Crystal & Symmetry & System & Theory & Remark & Result & observed \\
\hline
a-InGaZnO$_{4}$ cooled at a rate of 3 × 10¹² K/s & - & O atom (bonded to 1 In and 2 Ga; to 2 In and 1 Ga without the defect; 3.96 Å from the defect) at an O vacancy (charge +2; the missing O was bonded to 2 In, 1 Ga and 1 Zn; nearest metals Zn at 2.0 Å, In at 2.4 Å, Ga at 2.6 Å, In at 2.8 Å and Zn at 3.2 Å) & LAK on r2SCAN geometries & such values missed their lab check; a learned potential made the glass & ¹⁷O quadrupolar coupling constant C_Q 3.24 MHz & - \\
Mn5 cluster adsorbed on the bare (100) surface of distorted cubic TaN & - & energetically best mounded or standing shape & DFT-PBEsol & a soft, vacancy-free slab, unlike the real crystal & shortest Mn-Mn bond length in the cluster 2.37 Å; d$_{min}$(N_surf) 1.91 Å; Q$_{Bader}$ of the cluster 0.60 e; sum of the Hirshfeld spin moments of the cluster atoms 9.1 μB; adhesion energy of the cluster to the support, without cluster relaxation energy (positive = attractive) 9.48 eV & - \\
titanium nitride (TiN) & Fm$\bar{3}$m, no. 225 & type-B close-packed step edge with a triangular microfacet on the N-terminated (111) face, (221) vicinal, 8.6 Å terraces, step height 1 layer, no reconstruction, 2nd-lowest-energy edge termination (PBEsol, midpoint μ), min. CN = 2 at N, N excess 0.33 atoms/period vs bulk + terraces & RPBE on rescaled PBEsol geometries & the same calculation in r2SCAN+rVV10 missed its lab check; a single point with large forces left, so relaxing it would change the energy; may include a rearrangement that the flat terrace's cell can't make; the unreconstructed terrace may be unstable against steps & formation energy per step period at the center of the chemical potential range bounded by the pure elements 1910 meV; step energy per unit length at chemical potentials midway between the pure-element limits 630.9 meV/Å; formation energy per step period at the chemical potential of elemental titanium 2421 meV; formation energy per step period at the chemical potential of elemental nitrogen 1398 meV & - \\
the reaction HCN* → CH* + N* on Al-terminated RuAl(100) & - & - & harmonic transition-state theory on RPBE//rev-vdW-DF2 & - & lg(k$_{fwd}$/s⁻¹) at 200 °C -4.0; lg(k$_{fwd}$/s⁻¹) at 300 °C -0.9; lg(k$_{fwd}$/s⁻¹) at 400 °C 1.3; log10 of the reverse rate coefficient in s⁻¹ per surface site at 300 °C, for unit coverages of the reacting species -0.5; log₁₀ of the surface reaction probability per collision from the gas phase at 300 °C -11.6 & - \\
SiC & F-43m & recoiling C atom, bonded to 4 Si, 184-atom cell at 0 K, kicked along [-0.08 -1 -0.75], 33° from pointing at a bonded neighbour, on a line that passes 0.5 Å from the C atom 3.0 Å ahead, one trajectory after a recoil of 29.7 eV & r2SCAN molecular dynamics & - & distance of the primary knock-on atom (PKA) from its initial position at 24.18 fs 2.89 Å; distance of the primary knock-on atom (PKA) from its initial position at 36.8 fs 3.51 Å; distance of the primary knock-on atom (PKA) from its initial position at 54.89 fs 3.88 Å; distance of the primary knock-on atom (PKA) from its initial position at 82.52 fs 3.48 Å; distance of the primary knock-on atom (PKA) from its initial position at 121.45 fs 2.99 Å; distance of the primary knock-on atom (PKA) from its initial position at 181.05 fs 3.11 Å & - \\
unsupported (011) nanosheet comprising 8 cationic layers of orthorhombic Pca21-HfO$_{2}$ & - & top and bottom surfaces each with 1 adsorbed NH$_{3}$ per 37 Å² cell, polar direction c & r2SCAN+rVV10 & not checked against measurements; it may have no barrier to the lower form; only metastable & mean bond distance to the cation for 1-coordinate NH$_{2}$ on the negatively polarised face 2.03 Å; average Bader charge of NH$_{2}$ coordinated to 1 cation on the negatively polarized surface -0.58 e; average bond length of 2-fold coordinated O at the negative polar surface 2.01 Å; average Bader charge of O bonded to 2 cations at the negative polar face -1.26 e; average bond length of 3-fold coordinated O at the negative polar surface 2.09 Å; average Bader charge of O bonded to 3 cations at the negative polar face -1.30 e & - \\
amorphous In-Zn oxide (In:Zn = 1:5) & - & O atom (bonded to 1 In and 3 Zn; 2.96 Å from the defect) (the lower in coupling of 2 such) at an O vacancy holding one H (charge +1; as H on metal; the missing O was bonded to 4 Zn; nearest metals Zn at 1.9 Å, Zn at 2.0 Å, Zn at 2.0 Å, Zn at 2.8 Å and Zn at 3.1 Å) & LAK on r2SCAN geometries & such values missed their lab check; a learned potential made the glass & ¹⁷O quadrupolar coupling constant C_Q -1.54 MHz & - \\
HF adsorbed on GaAs(100)-(2×2), ending in As-S pairs & - & adsorbed without dissociation, 0.78/nm² & r2SCAN+rVV10 & - & closest H···S hydrogen-bonding contact, adsorbate F-H as donor 2.16 Å; largest change in F–H bond distance upon adsorption 0.022 Å & - \\
CsCl-type NiAl(110)/12.1 Cl atoms per nm²/CsCl-type NiAl(110) junction & - & from bottom to top, no twist between close-packed directions & DFT-r2SCAN & an idealized interface; a lower structure may exist & net areal charge of the Cl from Bader (QTAIM) partitioning -9.7 e/nm² & - \\
HF-induced splitting of Si(OSiH$_{3}$)$_{3}$-OH (SiO$_{2}$ model cluster) at its Si–O bond with H$_{3}$O⁺ as co-reactant under aqueous conditions & - & 3 additional explicit water molecules, 1 M preassociated etchant, associative pathway & r2SCAN-D4/SMD//B3LYP-D4 & this method missed its lab check & overall free-energy barrier ΔG‡ (25 °C, largest climb from the reactants or any earlier minimum) 67.5 kJ mol⁻¹; lg(k/s⁻¹) per bond from Eyring theory at 25 °C and c(preassociated etchant) = 1 mol/L 1.0 & - \\
Si nitride Si-N bond cleavage by NH$_{2}$O⁻ (SiF$_{3}$-N(SiH$_{3}$)$_{2}$ cluster, aqueous phase) & - & explicit solvation by 3 further H2O, 1 mol dm⁻³ etchant, by an associative mechanism & ωB97M-V/C-PCM//B3LYP-D4 & this method missed its lab check; no saddle was found, so a constrained structure stands in for it; in ωB97M-V/SMD it lies below a neighboring minimum, so is no barrier from that side & Gibbs free energy of the first transition state (Si-N bond formation) relative to the separated reactants at 25 °C 33.9 kJ mol⁻¹ & - \\
self-supporting (112)-cut sheet of tetragonal anatase (I41/amd) TiO$_{2}$ made up of 2 layers of cations & - & uncovered surfaces & r2SCAN+rVV10 & this method missed its lab check; the film left that phase as it relaxed, and what it became depends on the search & surface relaxation of the metal-layer spacing d_1,2 compared with the bulk crystal (first layer outermost, mean of both surfaces) -19.1 % & - \\
iridium trifluoride (IrF$_{3}$) & R$\bar{3}$c, no. 167 & - & RPBE//rev-vdW-DF2 & not checked against measurements & ΔH$_{f}$ -1.15 eV atom⁻¹ & formation enthalpy = -1013 kJ/mol for Ir2F6 (0 K) \\
gas-phase dissociative ionization e⁻ + Sb(vinyl)2 → Sb(vinyl) + C2H3⁺ + 2 e⁻ & - & - & ωB97M-V//ωB97X-D3(BJ) & not checked against measurements & thermochemical threshold at 0 K 11.18 eV & - \\
H-covered Si(111) & - & neutral Sn atom on Si's site, 1.15 nm² cell & rev-vdW-DF2//r2SCAN+rVV10 & r2SCAN+rVV10 missed its lab check & segregation energy from the eighth atomic layer to the top atomic layer (negative if favourable) 0.09 eV; segregation energy from the eighth atomic layer to the second atomic layer (negative if favourable) -0.05 eV; segregation energy from the eighth atomic layer to the third atomic layer (negative if favourable) -0.09 eV; segregation energy from the eighth atomic layer to the fourth atomic layer (negative if favourable) -0.02 eV & - \\
amorphous Al$_{2}$O$_{3}$ with 7.2 OH/nm² & - & reaction O-H* + MoOCl4 → O-MoOCl3* + HCl at a full inhibitor layer of ethanol (bound by EtOH + OH* → C2H5O* + H2O; 5.4 per nm²), 1.11 nm² surface unit cell, gas-phase pressure of 10 Pa & transition-state theory on optB88-vdW//r2SCAN+rVV10 & not checked against measurements; an unconfirmed saddle; one patch of a glass that a learned potential made; the separated products may be too high; the slab has a lower form; with estimated vibrations & log10(r$_{net}$ / s⁻¹) per site at 250 °C, competing reactions neglected 1.5; log10(r$_{net}$ / s⁻¹) per site at 400 °C, competing reactions neglected 1.1; log10(r$_{net}$ / s⁻¹) per site at 550 °C, competing reactions neglected 1.0 & - \\
silylation channel of the gas-phase Ga(CH$_{3}$)$_{3}$ + SiH$_{2}$Cl$_{2}$ reaction leading to Ga(SiHCl$_{2}$)(CH$_{3}$)$_{2}$ + CH$_{4}$ & - & - & r2SCAN-D4//ωB97X-D3(BJ) & not checked against measurements & enthalpy of reaction at 298 K -33.8 kJ mol⁻¹ & - \\
SiOCN (amorphous, 11 at% H, model formula Si$_{40}$O$_{40}$N$_{18}$C$_{10}$H$_{14}$) & - & reaction Si-O + HF → Si-F + H-O of one molecule with one Si-O bond, at one 1.66 Å bond picked as typical, with the attacked Si bonded to 2 O, 1 N and 1 C, and the leaving O to 2 Si at an angle of 120° to the bond, with the molecule beside it, before it reacts & r2SCAN+rVV10 & the glass is a bond-switching model & attacked-Si Bader charge 3.07 e; Bader charge on the leaving O atom -1.63 e; Bader charge of the fluorine from the molecule -0.81 e; net atomic charge of the transferred H from Bader analysis 0.76 e & - \\
intermediate species in the vapor-phase ligand exchange of AlH(CH$_{3}$)$_{2}$ with AlI$_{3}$ producing AlH(CH$_{3}$)I and Al(CH$_{3}$)I$_{2}$ & - & singlet state, after bond formation but before bond cleavage & PBE0-D3(BJ)//ωB97X-D3(BJ) & not checked against measurements & enthalpy change from the free reactants at 298 K -109.5 kJ mol⁻¹ & - \\
interstitial B at the coincidence interface of Si-terminated NiSi2(111) with Ti-terminated TiN(111) & - & one solute atom per 0.88 nm², matched at 7:12 surface cells, rotated by 10.9°, TiN strained by -2.8% and -2.8% & DFT-r2SCAN & not checked against measurements; an idealized interface, with no sites tried inside the TiN; the conductor would break within itself first; a host atom has crossed to the other face & ΔE$_{FS}$ of an interstitial solute, bulk NiSi$_{2}$ site to TiN fracture surface (negative if bound) -3.76 eV & - \\
fluorinated silica glass (SiOF) at 7 at.% F (simulated as Si$_{36}$F$_{8}$O$_{68}$) & - & reaction Si-O + HF → Si-F + H-O of one molecule with one Si-O bond, single reaction site picked for a low TS: breaking bond 1.63 Å, first shell of attacked Si 4 O, first shell of leaving O 2 Si, angle at leaving atom 132° & r2SCAN+rVV10 & this method missed its lab check on reaction energies; the glass is a bond-switching model & reaction energy ΔE referenced to the isolated molecule and the bare glass, negative if favorable 0.06 eV & - \\
Ir on Ti's site in amorphous Ti42C17N41 & - & mean over sites & PBEsol on r2SCAN geometries & not checked against measurements; a learned potential made the glass; some hops differ from the host atom's; sites were chosen for an easy hop of the host's atom & binding energy to a neighboring Ti vacancy (positive = attractive) -0.03 eV; ΔQ relative to Ti self-diffusion (ΔE$_{m}$ − E$_{b}$, vacancy mechanism, E$_{b}$ > 0 for attraction) -0.10 eV & - \\
a-InGaO (In:Ga = 3:1) & - & O atom (bonded to 4 In; to 3 In without the defect; 3.26 Å from the defect) at an O vacancy holding one H (charge -1; as H on metal; the missing O was bonded to 3 In and 1 Ga; nearest metals Ga at 1.3 Å, In at 1.7 Å, In at 2.6 Å, In at 2.6 Å and In at 3.7 Å) & HSE06 on r2SCAN geometries & such values missed their lab check; a learned potential made the glass; metals trap two of the electrons, and in HSE06 such forms are almost never as stable as charge +1 & ¹⁷O quadrupolar coupling constant C_Q -3.07 MHz & - \\
clean Ru(0001) & - & reaction HfCp(NMe2)3 → Hf(C5H5)(NMe2)2* + NMe2* (HfCp(NMe2)3 = (cyclopentadienyl)tris(dimethylamido)hafnium) at a full inhibitor layer of 3-hexyne (bound by hexyne → C6H9* + ½ H2; 3.2 per nm²), less one molecule per cell,, 1.57 nm² surface unit cell, gas-phase pressure of 10 Pa & transition-state theory on optB88-vdW//r2SCAN+rVV10 & not checked against measurements; the product can fall back, so it assumes a further step that takes 1 s; with estimated vibrations & log10(r$_{net}$ / s⁻¹) per site at 150 °C, competing reactions neglected -29.4; log10(r$_{net}$ / s⁻¹) per site at 250 °C, competing reactions neglected -27.7; log10(r$_{net}$ / s⁻¹) per site at 350 °C, competing reactions neglected -26.5 & - \\
the reaction Rh(acac)(cod)* → Rh(CH3C(O)CHC(CH2)O)(cod)* + H* on Rh(111) precovered with 2.5 CH3 per nm² & - & 1.57 nm² cell, acac: acetylacetonate, cod: 1,5-cyclooctadiene & optB88-vdW//rev-vdW-DF2 & the same calculation in rev-vdW-DF2 missed its lab check on clean surfaces' barriers; the search may have missed a lower arrangement of the layer & transition-state energy relative to that on the clean surface, both referenced to the gas phase -0.33 eV & - \\
Mo native oxide, modeled as a-MoO$_{3}$ with 4.1 OH/nm² & - & reaction MoOF4 → MoOF3* + F*, 1.46 nm² surface unit cell, gas-phase pressure of 10 Pa & transition-state theory on r2SCAN+rVV10 & this method missed its lab check on sticking probabilities; from a constrained structure, not a true saddle; one patch of a glass that a learned potential made; the product can fall back, so it assumes a further step that takes 1 s; with estimated vibrations & log10(r$_{net}$ / s⁻¹) per site at 150 °C, competing reactions neglected -4.4; log10(r$_{net}$ / s⁻¹) per site at 250 °C, competing reactions neglected -6.0; log10(r$_{net}$ / s⁻¹) per site at 350 °C, competing reactions neglected -7.1; log10(r$_{net}$ / s⁻¹) per site at 450 °C, competing reactions neglected -7.9 & - \\
diamond cubic silicon & Fd$\bar{3}$m, no. 227 & substitutional nitrogen dopant (N$_{Si}$), neutral, off-center N, 1 unpaired electron, defect concentration 1×10²⁰ cm⁻³ & r2SCAN + T-matrix and Boltzmann transport & this method missed its lab check; leaves out scattering by the defect's spin or reorientation & decrease in the lattice contribution to the thermal conductivity at 300 K 46 %; increase in inverse thermal conductivity at 300 K 5.2 m K/kW & - \\
Nb & Im-3m & in shear on (110) along [1-11], other stresses relaxed & DFT-r2SCAN & the structure may change to another form before the highest stress & d$_{min}$(Nb–Nb) at peak stress (neighbor pairs of the unstrained lattice) 2.72 Å; maximum Nb-Nb distance at maximum stress among pairs that are neighbors at zero strain 3.59 Å & - \\
molybdenite (molybdenum disulfide) & P6$_{3}$/mmc, no. 194 & carbon on the sulfur site (C$_{S}$), C_3v-symmetric center with charge 0, 2H host at measured lattice parameters & DFT-PBEsol & - & average C–Mo bond length over 3 bonds to the defect C 2.015 Å & - \\
surface reaction MoOF_ads → MoF_ads + O_ads on single-crystal Mo(321) & - & - & optB88-vdW//rev-vdW-DF2 & the same calculation in rev-vdW-DF2 missed its lab check & reaction barrier measured from the adsorbed reactant 0.57 eV & - \\
one Fe atom on free-standing graphene with a divacancy whose 4 rim atoms are replaced by O & - & - & RPBE on r2SCAN+rVV10 geometries & the same calculation in r2SCAN+rVV10 missed its lab check; a lower path may be missing & transition-state energy relative to the isolated atom, for passage through the sheet 0.20 eV; energy relative to an adatom on the pristine sheet at the transition state for passing through 0.18 eV & - \\
gas-phase reaction SiHMe3 + NH3 → SiMe3(NH2) + H2 & - & - & r2SCAN-D4//PBE0-D3(BJ) & - & reaction enthalpy at 298 K -47.1 kJ mol⁻¹ & - \\